{"formula": "B2Al2P3As", "sg": "Amm2", "xc": "PET-OMAD-S+D3(BJ) (machine-learned potential)", "average volume per atom [Å^3/atom]": 15.8}
{"formula": "Hf3TiN4", "sg": "I4/mmm", "case": "O substituting for N (next to 4 Hf and 2 Ti), 1 in 16", "xc": "DFT-PBE", "lattice parameter along the a axis [Å]": 4.492, "length of lattice vector c [Å]": 8.972, "average of the 6 shortest interatomic distances from the doping site [Å]": 2.351, "volume change per atom [%]": 0.276}
{"formula": "zincblende cadmium(II) sulfide", "sg": "F4̄3m, no. 216", "xc": "PET-OMat-S+D3(BJ) (machine-learned potential)", "average volume per atom [Å^3/atom]": 25.2, "experimental value": "volume = 24.81 Å³/atom (diffraction)"}
{"formula": "zinc(II) selenide (ZnSe)", "case": "Li atom occupying a Zn lattice site (LiZn), substitution level 1/16", "xc": "DFT (LDA)", "remark": "doubtful: it includes the strain energy of another functional's geometry", "substitutional energy [eV]": -0.29}
{"formula": "monoclinic Ti₆CN₅", "sg": "C2/m, no. 12", "case": "(100)-oriented surface, 13.6 Å thick", "xc": "DFT-PBE", "E_vac − EF [eV]": 3.02}
{"formula": "zincblende cuprous chloride", "sg": "F4̄3m, no. 216", "case": "(110)-oriented surface, 7.5 Å thick", "xc": "DFT (LDA)", "conduction band minimum below the vacuum level [eV]": 4.05}
{"formula": "AlTaO4", "sg": "Pbcn", "case": "(010) surface, 5.6 Å film", "xc": "HSE06@PBE", "conduction band minimum below the vacuum level [eV]": 2.44}
{"formula": "vanadium aluminium carbide MAX phase", "case": "(101̄0)-oriented surface, 7.5 Å thick", "xc": "DFT (r2SCAN)", "near-Fermi-level density of states (DOS, window half-width ≈ 0.2 eV) [states/eV per atom]": 0.802}
{"formula": "Zr₂PtSe₂S₄", "case": "two-dimensional structure", "xc": "DFT (r2SCAN)", "average electron effective mass [m_e]": 0.84}
{"formula": "tetragonal MoSiAs", "sg": "P4/nmm, no. 129", "case": "Al atom occupying a Si lattice site (AlSi), substitution level 1/8", "xc": "DFT-PBE", "substitutional energy [eV]": -0.17}
{"formula": "monoclinic VSnS₄", "sg": "C2/m, no. 12", "case": "two-dimensional structure, number of layers: 1", "xc": "DFT (LDA)", "magnetic moment per atom [μ_B/atom]": 0.11}
{"formula": "monoclinic Ni₂Cu₃Al₅", "sg": "Cm, no. 8", "xc": "PW91", "near-Fermi-level density of states (DOS, window half-width ≈ 0.2 eV) [states/eV per atom]": 0.285}
{"formula": "tetragonal BiCuSeO", "sg": "P4/nmm, no. 129", "case": "(100)-oriented surface, 3.9 Å thick", "xc": "PET-OMat-S (machine-learned potential)", "surface formation energy [J/m2]": 0.34}
{"formula": "tetragonal Zr₂Ga", "sg": "I4/mcm, no. 140", "case": "(100)-oriented surface, 6.6 Å thick", "xc": "DFT-PBEsol", "E_vac − EF [eV]": 3.33}
{"formula": "orthorhombic ordered Mg₀.₂₅Zn₀.₇₅F₂", "sg": "Immm, no. 71", "xc": "SevenNet-l3i5 (machine-learned potential)", "average volume per atom [Å^3/atom]": 12.0}
{"formula": "trigonal Ga₂AlP₂Sb", "sg": "P3m1, no. 156", "case": "neutral Sb monovacancy (VSb), 24 atoms per supercell, pure elements as reference", "xc": "MACE-MPA-0 (machine-learned potential)", "E_form [eV]": 1.35}
{"formula": "cubic Li₈S₃O", "sg": "Pm3̄m, no. 221", "case": "As atom occupying an O lattice site (AsO), substitution level 1/4", "xc": "DFT-PBE", "total magnetization of the cell [μB]": 0.999, "largest local spin magnetic moment μ_spin [μB]": 0.294}
{"formula": "Si2CGe", "sg": "R3m", "case": "(11-20) surface, 10.0 Å film", "xc": "DFT-PBEsol", "mean nearest-neighbour distance [Å]": 2.019, "film thickness measured between the outermost atomic centers [Å]": 10.21, "smallest interatomic separation [Å]": 1.834}
{"formula": "trigonal HfTi₄S₅Se₅", "sg": "P3m1, no. 156", "case": "As atom occupying a S lattice site (AsS) (site 3 of 5), doped with 20% arsenic", "xc": "SCAN", "near-Fermi-level density of states (DOS, window half-width ≈ 0.4 eV) [states/eV per atom]": 0.283}
{"formula": "triclinic Ga₂Al₅As₇", "sg": "P1, no. 1", "case": "Si atom occupying a Ga lattice site (SiGa), substitution level 1/4", "xc": "PET-OMat-S (machine-learned potential)", "substitutional energy [eV]": 1.00}
{"formula": "ScAu₂In", "case": "film, in (110) orientation,, ~7 Å thick, outermost Au replaced by Li", "xc": "AM05", "E_vac − EF [eV]": 3.37}
{"formula": "trigonal ordered Cd₀.₅Hg₀.₅Te", "sg": "P3m1, no. 156", "case": "Ga atom occupying a Hg lattice site (GaHg), substitution level 1/9", "xc": "PBEsol+D3", "theoretical gap between the highest occupied and lowest unoccupied levels [eV]": 0.000}
{"formula": "MnPtSb", "sg": "F-43m", "case": "(110) surface, 11.0 Å film", "xc": "DFT-PBE", "near-Fermi-level density of states (DOS, window half-width ≈ 0.2 eV) [states/eV per atom]": 0.410, "spin polarization P close to the Fermi level [%]": 40.94, "largest local spin magnetic moment μ_spin [μB]": 3.970}
{"formula": "B3 aluminium phosphide", "case": "(110)-oriented surface, 13.5 Å thick", "xc": "hybrid DFT (HSE06)", "theoretical bandgap energy [eV]": 1.80, "experimental value": "bulk AlP (F-43m): band gap = 2.45 eV (300 K, indirect absorption edge)"}